DFT results

crystal; symmetry; case; expt.; method; remark; result
CaGaGeH; P3m1; -; volume = 17.90 Å³/atom (diffraction); PBE; -; volume 18.1 Å³ per atom
trigonal Se; P3221; at 2 GPa; Se (P3121) at ambient pressure: volume = 26.10 Å³/atom (diffraction); r2SCAN+D3(BJ); -; volume 24.4 Å³ per atom
BiSb₃S₆; -; two-dimensional crystal; -; PBE; -; "lattice constant a 3.864 Å; lattice constant b 20.39 Å; mean distance to the nearest neighbour 2.515 Å; height between the outermost atoms 6.068 Å; shortest distance from Sb to its first shell of neighbours 2.439 Å; longest distance from Sb to its first shell of neighbours 2.887 Å"
Zr3N4; Fd-3m; -; Zr3N4 (phase not stated): refractive index = 3.2; PBEsol; doubtful; "mean electronic relative permittivity 10.79; long-wavelength refractive index (mean over directions) 3.285"
CuAu-ordered Ga₂PAs; -; -; -; SevenNet-0 (machine-learned potential); -; volume 22.1 Å³ per atom
TiSSe; P-3m1; -; -; r2SCAN+D3(BJ); -; bulk modulus 41 GPa
tetragonal LiInO₂; -; (001) plane strained biaxially by +2.4%, remaining dimensions unchanged; -; PBEsol; -; "lowest optical phonon at the zone centre (negative if imaginary) 125.2 cm⁻¹; mean electronic relative permittivity 4.539; long-wavelength refractive index (mean over directions) 2.130; birefringence (extraordinary less ordinary index) -0.017"
hafnium tin sulfide HfSnS₄; P2/m; -; -; HSE06; -; calculated band gap 0.84 eV
TiNb3Co8; P-4m2; -; -; PBEsol; -; density of states within about 0.4 eV of the Fermi level 1.473 states/eV per atom
sodium manganese vanadium fluoride NaMnVF₆; P4₂nm; -0.5% isotropic strain within the (001) plane; -; PBEsol; -; net magnetic moment 0.78 μB per atom
strontium calcium copper oxide SrCaCu₂O₄; P4/mmm; (001) plane strained biaxially by +1%, remaining dimensions unchanged; -; PBEsol; -; calculated band gap 0.00 eV
CuAlO2; P63/mmc; on the lattice of CuGaO2; unstrained CuAlO2 (R-3m): static permittivity = 5.5 (single crystal, along c, polarized infrared reflectance); PBEsol; -; static dielectric constant 10.1